Calculated properties

HSE06 predicts that PbZrO3 in Pbam has a calculated band gap Eg of 3.86 eV.
r²SCANh predicts that Ni3MnO6 in R3, rhombohedral has a calculated band gap Eg of 1.93 eV.
HSE06 gives TlAlSe3 in Cc a calculated band gap Eg of 1.42 eV.
HSE06 predicts that SiClF3 in R3m, rhombohedral has a calculated band gap Eg of 8.05 eV.
HSE06 gives AlTaSiO6 in P42nm, tetragonal a calculated band gap Eg of 4.16 eV.
LDA gives ZrTiS3 in R-3, rhombohedral a calculated band gap Eg of 0.00 eV.
r2SCAN predicts that NiHf2S4 in Fd-3m, cubic has a calculated band gap Eg of 0.00 eV.
HSE06 predicts that BaLaSbSe in P4/mmm has a calculated band gap Eg of 0.31 eV.
HSE06 predicts that La2Pd2O5 in P42/m, tetragonal has a calculated band gap Eg of 2.90 eV.
r²SCAN+rVV10 predicts that Cs4Pd in Cmcm has a calculated band gap Eg of 0.00 eV.
r2SCAN predicts that Ga3AlSe4 in P3m1, trigonal has a calculated band gap Eg of 1.68 eV.
r²SCAN+rVV10 predicts that Cs2PbMgTe4 in I-42m, tetragonal has a calculated band gap Eg of 0.55 eV.
HSE06 gives TeI2 in Pnnm a calculated band gap Eg of 1.12 eV.
G0W0 with spin-orbit coupling gives Sn3Ta4O13 in R3 a calculated band gap Eg of 4.00 eV.
HSE06 predicts that corundum-type Mg4Nb2O9 has a calculated band gap Eg of 5.27 eV.
HSE06 predicts that Hf3Ti2Nb5O15N5 in P21, monoclinic has a calculated band gap Eg of 3.65 eV.
r2SCAN gives AuSbS2 in P21/c, monoclinic a calculated band gap Eg of 1.03 eV.
r2SCAN gives Mn4Co4GeSi3 in Pm, monoclinic a calculated band gap Eg of 0.00 eV.
HSE06 gives AlVAs2O6 in R3, rhombohedral a calculated band gap Eg of 3.12 eV.
HSE06 gives LiAgTiO3 in R3c, rhombohedral a calculated band gap Eg of 3.79 eV.
r2SCAN predicts that Hf2Ir4InSn in P4/mmm has a calculated band gap Eg of 0.00 eV.
r2SCAN predicts that beta-PtO2 in Pnnm has a calculated band gap Eg of 0.83 eV. Experiment gives PtO2 (P-3m1) a band gap of 1.3 eV (film, optical).
r²SCAN+rVV10 gives BPH2 in P3m1, trigonal a calculated band gap Eg of 3.67 eV.
r2SCAN gives PaOs2 in Cmc21, orthorhombic a calculated band gap Eg of 0.00 eV.